DFT results

When La₃Rh₄Ge₄ (space group Immm, orthorhombic) is calculated with r2SCAN, the smallest zone-centre mode Grüneisen parameter γi (ω > 50 cm⁻¹) is 1.06, the mode Grüneisen parameter of the highest-frequency zone-center phonon is 2.10, the pressure coefficient dν/dP of the highest optical mode at Γ is 4.46 cm⁻¹ per GPa, the highest Γ-point phonon frequency without LO–TO splitting is 249 1/cm, the pressure slope dν/dP of the highest-wavenumber Raman band is 4.46 cm⁻¹ per GPa and the hydrostatic bulk modulus is 117 GPa.
When copper zinc tin sulphide (space group I4̄, tetragonal) is calculated with r²SCAN+rVV10, the smallest zone-centre mode Grüneisen parameter γi (ω > 50 cm⁻¹) is -0.77, the mode Grüneisen parameter of the highest-frequency zone-center phonon is 1.40, the pressure slope dν/dP of the highest-wavenumber Raman band is 6.05 cm⁻¹ per GPa, the pressure coefficient dν/dP of the highest optical mode at Γ is 6.05 cm⁻¹ per GPa, the highest Γ-point phonon frequency without LO–TO splitting is 350 1/cm and the hydrostatic bulk modulus is 81 GPa. Experiment gives it a highest zone-centre phonon of 352 cm⁻¹ (single crystal, polarised Raman scattering).
We ran r2SCAN on Zr₄Co₇Ge₆ (space group Im3̄m, cubic) and found that its smallest zone-centre mode Grüneisen parameter γi (ω > 50 cm⁻¹) is 1.01, its mode Grüneisen parameter of the highest-frequency zone-center phonon is 1.76, its pressure coefficient dν/dP of the highest optical mode at Γ is 3.18 cm⁻¹ per GPa, its highest Γ-point phonon frequency without LO–TO splitting is 296 1/cm, its pressure slope dν/dP of the highest-wavenumber Raman band is 3.12 cm⁻¹ per GPa and its hydrostatic bulk modulus is 164 GPa.
We ran r2SCAN on ThCr2Si2-type SrCo₂Si₂ and found that its smallest zone-centre mode Grüneisen parameter γi (ω > 50 cm⁻¹) is 0.12, its mode Grüneisen parameter of the highest-frequency zone-center phonon is 0.54, its pressure coefficient dν/dP of the highest optical mode at Γ is 3.10 cm⁻¹ per GPa, its highest Γ-point phonon frequency without LO–TO splitting is 399 1/cm, its pressure slope dν/dP of the highest-wavenumber Raman band is 3.10 cm⁻¹ per GPa and its hydrostatic bulk modulus is 69 GPa.